[BEEF-vdW] Ga₇N₂As₃Sb₂ in R3m, at 2 GPa: calculated band gap = 0.00 eV
[HSE06] Nb₂MnTe₄ in C2/m, spins parallel: calculated band gap = 0.00 eV
[MN12-SX] Zr5AlC2 in P-6m2: calculated band gap = 0.00 eV
[LDA] W2VO6 in P42/mnm: calculated band gap = 0.00 eV
[HSE12] Hg₂Cd₃Se₄Te in Imm2, -1% biaxial strain in the (100) plane: calculated band gap = 0.83 eV
[HSE06] Ba4AsO6 in R-3c: calculated band gap = 0.00 eV
[r2SCAN] Mn₁₆SiGe in C2/m: calculated band gap = 0.00 eV
[HSE06+D3] C2N2Te2 in P212121: calculated band gap = 3.12 eV
[vdW-DF-cx] W₃Pt in Pm-3n, +2% biaxial strain in the (001) plane, other dimensions held: calculated band gap = 0.00 eV
[HSE06] VIr7 in P-6m2: calculated band gap = 0.00 eV
[r2SCAN] Y₂Os₂CGe₂ in C2/m, on the lattice of Y2Fe2CGe2: calculated band gap = 0.00 eV
[r2SCAN+D3(BJ)] C₅H₇N₁₁O₆ in P-1, at 2 GPa: calculated band gap = 1.93 eV
[r2SCAN+rVV10] In7GaTe3Se5 in P3m1, at 4.5 GPa: calculated band gap = 0.52 eV
[HSE06] Fe₄CoPd₃ in P4/mmm (remark: doubtful: it relaxed to a cell whose proportions differ from the given one's by over 8%): calculated band gap = 0.00 eV
[PBEsol] SrPbH₂O₂ClBr in P3m1, +0.8% uniaxial strain along [11-20]: calculated band gap = 2.87 eV
[HSE06] wurtzstannite copper cadmium germanium sulfide, +0.5% biaxial strain in the (010) plane: calculated band gap = 1.76 eV [expt.: unstrained Cu2CdGeS4 (orthorhombic, Pmn21): band gap 2.05 eV]
[rev-vdW-DF2] H₅NCl₂ in Imm2, +3.6% shear strain between [010] and [001]: calculated band gap = 5.26 eV
[HSE06] Sc2AgZn in Cmcm: calculated band gap = 0.00 eV
[HISS] Lu₂NiO₄ in Fmmm: calculated band gap = 3.73 eV
[TPSSh] RbLiH₂Br₂Cl₂ in P1: calculated band gap = 5.49 eV
[r2SCAN] Zr2N2Te in Immm, +1% biaxial strain in the (001) plane: calculated band gap = 0.61 eV
[HSE06] t-lanthanum vanadate, +2% uniaxial strain along [100], other dimensions held: calculated band gap = 4.53 eV [expt.: unstrained LaVO4 (monoclinic monazite, P21/c): band gap 3.5 eV (powder)]
[PBEsol] Fe₂PdAl₂B₂ in Cmmm, -2.4% biaxial strain in the (001) plane, other dimensions held: calculated band gap = 0.00 eV
[PBEsol] BaCu₂O₃ in Cmmm, +1% biaxial strain in the (001) plane, other dimensions held: calculated band gap = 0.00 eV